Calculated properties

| crystal | space group | system | method | remark | result | experiment |
|---|---|---|---|---|---|---|
| orthorhombic GdFeC2 | Amm2, #38 | - | DFT-PBEsol | doubtful | unit-cell parameter a 3.672 Å; b 4.508 Å; c 5.824 Å; ρ 8.168 g/cc; average nearest-neighbour interatomic distance 1.826 Å; min. internuclear distance 1.405 Å | a = 3.69, b = 4.559, c = 6.007 Å (polycrystal, powder diffraction, on the paper's own axes) |
| monoclinic In4TeS | C2/m, #12 | - | DFT-r2SCAN | - | unit-cell parameter a 12.87 Å; b 4.222 Å; c 12.36 Å; ρ 6.121 g/cc; average nearest-neighbour interatomic distance 2.903 Å; conventional-cell β 90.17 deg | - |
| Y2GaSi2 | - | film, in (100) orientation,, thickness ≈ 8 Å, indices referred to the ordered cell | DFT-PBEsol | - | unit-cell parameter a 5.802 Å; b 8.561 Å; average nearest-neighbour interatomic distance 2.659 Å; separation of the outermost nuclei along the surface normal 6.255 Å | - |
| tetragonal RaPo3 | P4/mbm, #127 | Sb_Po center (6-fold site), sublattice concentration 1/24 | DFT-r2SCAN | - | unit-cell parameter a 8.457 Å; c 4.507 Å; mean distance between the dopant and its 2 nearest neighbours 2.967 Å; ΔV_atom/V_atom -0.161 % | - |